Simulation summary

Task: estimate the DFT (PBE) result for ZnSiN2 in R3m (remark: without LO-TO splitting).
Answer: top optical phonon 985 cm⁻¹

Task: estimate the DFT (PBE) result for Na2H8AsPO10 in Pm (remark: doubtful: it includes the strain energy of another functional's geometry).
Answer: energy of formation -1.40 eV per atom

Task: estimate the DFT (PBEsol) result for pyrite-type palladium diantimonide.
Answer: density of states within about 0.4 eV of the Fermi level 0.339 states/eV per atom

Task: estimate the HSE06@PBE result for a neutral S vacancy (site 3 of 4) in WMo3S8 in Pmm2 (24-atom cell).
Answer: computed widest gap near the Fermi level 0.836 eV and computed gap between filled and empty levels 0.836 eV

Q: What does DFT (r2SCAN) give for chalcopyrite cadmium tin arsenide (110) in I4̄2d, #122 (6.5 Å film)?
A: The electron affinity is 4.65 eV.
When CdSnAs2 (I-42d) is measured, the electron affinity is 4.9 eV.

Task: estimate the PW91 result for As_Se in antifluorite lithium selenide in Fm3̄m, #225 (1 in 16).
Answer: net spin moment of the cell 1 μB and largest spin moment on one atom 0.212 μB

Task: estimate the HSE06+D3(BJ) result for In₂Ga₃PAs₄ (112̄0) in R3m, #160 (4.1 Å film).
Answer: computed band gap 2.33 eV

Q: What does MACE-MPA-0 (machine-learned potential) give for neutral Sb_Na (site 2 of 2) in Na₆HgSb in P6̄m2, #187 (24-atom cell, from the pure elements)?
A: The defect formation energy is -0.96 eV.

Q: What does DFT (LDA) give for the (100) surface of Na4ZrCO6 in C2 (4.7 Å film)?
A: The electron affinity is 1.92 eV.

Q: What does DFT (PBEsol) give for Ge_B in chalcopyrite CuBS₂ (1 in 8)?
A: The substitution energy is 1.83 eV.

Q: What does PET-OMAD-S (machine-learned potential) give for ordered HgS₀.₅Se₀.₅ in P3m1, #156?
A: The elastic constant C44 is 11.99 GPa, the Poisson's ratio (Hill average) is 0.382, the longitudinal speed of sound in a polycrystal is 3.021 km/s, the transverse speed of sound in a polycrystal is 1.322 km/s and the elastic Debye temperature is 148.1 K.

Q: What does DFT (PBEsol) give for FeNiSi₂ (010) in Pmn2₁, #31 (10.6 Å film) (remark: doubtful)?
A: The density of states within about 0.2 eV of the Fermi level is 0.828 states/eV per atom.

Q: What does r2SCAN+D3(BJ) give for Nb_Ti in TiMoSe₄ in P6̄m2, #187 (25% Nb)?
A: The density of states within about 0.4 eV of the Fermi level is 0.330 states/eV per atom.

Q: What does DFT (PBE) give for L12 AuCu₃ (111) in Pm3̄m, #221 (6.4 Å film)?
A: The work function is 4.55 eV.

Task: estimate the r2SCAN+rVV10 result for InGaS₃ (001) in C2/m, #12 (14.0 Å film).
Answer: ionization potential 5.86 eV

Task: estimate the DFT (PBE) result for Cd₅HgS₃Te₂Se in Pm, #6.
Answer: energy of mixing from Cd5HgS3Te3 and Cd5HgS3Se3 in the Pm structure 2.760 meV/atom

Q: What does DFT (PBEsol) give for rutile chromium dioxide (100) (6.6 Å film) (remark: doubtful: differences from other cells or methods may come from unequal k-meshes, smearings or other settings)?
A: The largest spin moment on one atom is 1.845 μB.

Task: estimate the optB88-vdW result for B2 NiAl in Pm-3m.
Answer: volume 12.0 Å³ per atom
Experimentally, it has a volume of 11.96 Å³/atom (diffraction).

Task: estimate the optB88-vdW result for a sheet of PdTa2Se5 in Cmcm (2 layers).
Answer: computed band gap 0.00 eV

Q: What does DFT (LDA) give for the (110) surface of MoB in I41/amd (5.5 Å film)?
A: The surface energy is 3.32 J/m².

Task: estimate the DFT (PBE) result for 3R-copper indium oxide (101̄0) (4.8 Å film).
Answer: work function 5.48 eV

Task: estimate the LAK result for the (100) surface of Al3As2Bi in I-4m2 (10.4 Å film) (remark: doubtful: it includes the strain energy of another functional's geometry).
Answer: surface energy 0.66 J/m²

Task: estimate the PET-MAD-S 1.6 (machine-learned potential) result for Zr_Ti (site 2 of 2) in ordered Hf₀.₂₅Ti₀.₇₅N in R3̄m, #166 (1 in 12).
Answer: substitution energy 0.33 eV

Q: What does DFT (r2SCAN) give for neutral V_Ba in BaAl₂B₂O₇ in R32, #155 (48-atom cell, from the pure elements)?
A: The defect formation energy is 11.21 eV.

Task: estimate the DFT (PBE) result for Ga₂Al₂P₃As (112̄0) in R3m, #160 (9.8 Å film).
Answer: electron affinity 4.43 eV

Task: estimate the DFT (PBE) result for the (11-20) surface of RbCd4As3 in R-3m (6.7 Å film) (remark: doubtful: it includes the strain energy of another functional's geometry).
Answer: surface energy 0.43 J/m²

Task: estimate the DFT (PBEsol) result for dhcp palladium (0001) in P6₃/mmc, #194 (6.8 Å film).
Answer: work function 5.37 eV
As measured, Pd (Fm-3m) has a work function of 5.12 eV (given as chemical potential of solid metal).

Q: What does AM05 give for a neutral Ti vacancy (site 1 of 2) in BaSr2Ti3O9 in P-3m1 (30-atom cell)?
A: The net spin moment of the cell is 4 μB and the largest spin moment on one atom is 0.544 μB.

Task: estimate the DFT (PBE) result for 3C-silicon carbide (110) (13.9 Å film, hydrogen-capped).
Answer: computed smallest direct gap 1.754 eV
Experimentally, bulk SiC (cubic, F-43m) has a smallest direct gap of 6.0 eV (300 K).

Task: estimate the PET-OMat-S (machine-learned potential) result for chalcopyrite copper aluminum diselenide (110) (7.9 Å film).
Answer: surface energy 0.36 J/m²

Task: estimate the rev-vdW-DF2 result for GeBiSbTe₄ in P2/m, #10.
Answer: volume 31.9 Å³ per atom

Task: estimate the DFT (PBE) result for S_N (next to 3 Sc and 3 Y) in YScAlN₃ in P3m1, #156 (1 in 12).
Answer: lattice constant a 3.241 Å, lattice constant c 7.921 Å, mean distance from the doped site to its 6 nearest neighbours 2.475 Å and change in volume per atom 3.918 %